First-principles data

With the study of a defect (r²SCAN, against HSE06's band edges), we obtain for Ni on Cu's site in CuBe2AlS4 (space group Pmn21) a formation energy of the defect with the Fermi level at mid-gap, under growth conditions that favour it of 0.42 eV.
With r²SCAN+U, we obtain for a (01-12) slab of rhombohedral VTcO₃ (space group No. 155) (on: cation) (remark: with the H2O split) an adsorption energy for H₂O bound to a cationic metal or metalloid centre of -1.55 eV.
Calculations on cubic Rh₂InSb (space group No. 225) with r²SCAN yield a modulus of rigidity of 21 GPa and an E of 61 GPa.
Calculations on orthorhombic lutetium borate (space group No. 62) with r²SCAN yield a ΔEf of -3.30 eV/atom.
With r²SCAN, we obtain for YHfRe3Os (space group P63mc) a ΔEf of -0.34 eV/atom.
With r²SCAN, we obtain for tetragonal FeNiSi₄ (space group No. 123) a maximum magnetic moment on an individual atom of 0.74 μB, a magnetisation μ0M of 0.00 T, a magnitude of the spin polarization at the Fermi level of 0.00 % and a magnetic energy difference ΔE = E_other − EFM (lowest-energy other order) of -21 meV per magnetic atom.
Calculations on YTe3 (space group Cmcm) with vdW-DF-cx yield a ΔEf of -0.98 eV/atom.
Calculations on InAl2Sb3 (space group C222) with r²SCAN+rVV10 yield a magnetization M of 0.00 μ_B/atom.
Calculations on orthorhombic ordered Hf₀.₅Ti₁.₅N (space group No. 38) with r²SCAN yield an incompressibility of 210 GPa.
Calculations on K8Ba8Nb7AsS32 (space group Pm) with HSEsol yield an average volume per atom of 28.0 Å³ per atom.
Calculations on triclinic InMoO₄(OH) (space group No. 2) with HSE06+D3 yield a calculated electronic band gap of 4.93 eV.
With r²SCAN, we obtain for monoclinic lanthanum tantalate (remark: without LO-TO splitting) an ω_max(Γ) of 866 cm^-1. In the lab, it shows a highest zone-centre phonon of 832 cm⁻¹ (polycrystal, 97.5% dense, infrared reflectivity fit).
With HSE, we obtain for cubic K₆MgSi₈ (space group No. 205) a magnetization M of 0.00 μ_B/atom.
With HSE, we obtain for monoclinic Li₃BiZn₂O₆ (space group No. 12) a calculated electronic band gap of 3.13 eV.
Calculations on orthorhombic Ca₂ScGaO₅ (space group No. 62) with HSE yield a magnetization M of 0.00 μ_B/atom.
Calculations on monoclinic Ca₈PdGe₁₁O₃₂ (space group No. 12) with HSE yield a calculated energy gap including spin-orbit interaction of 4.39 eV, a density of 4.74 g/cm³ and a decomposition energy ΔEd (compound minus competing phases) of 14 meV/atom.
Calculations on the neutral point defect Vac(O) in monoclinic KMg₂V₄Si₈O₂₄ (space group No. 12) with r²SCAN yield a M_tot(with vacancy) − M_tot(pristine) of 1.6 μB.
With r²SCAN, we obtain for cubic Mg₄Rh₆CuAs₆ (space group No. 229) a magnetization M of 0.00 μ_B/atom.
With r²SCAN, we obtain for monoclinic NbSbO₅ (space group No. 14) a magnetization M of 0.00 μ_B/atom.
Calculations on cubic TaCo (space group No. 221) with the RPA on formation and cohesion (on r²SCAN's orbitals) yield an atomisation energy per atom within the random phase approximation (RPA) of 6.22 eV/atom.
With r²SCAN, we obtain for trigonal Re₃CO (space group No. 164) a ΔEf of -0.53 eV/atom.
With r²SCAN, we obtain for YSnGe (space group Cmcm) a magnetization M of 0.00 μ_B/atom.
With r²SCAN, we obtain for Co2NiGe3 (space group Cmmm) a density of 8.04 g/cm³, a decomposition energy ΔEd (compound minus competing phases) of 55 meV/atom, an E_coh of 4.39 eV/atom and a total DOS at the Fermi energy of 0.49 per eV per atom.
With r²SCAN, we obtain for orthorhombic Sc₂ZrMoN₄ (space group No. 59) a modulus of rigidity of 189 GPa and an E of 456 GPa.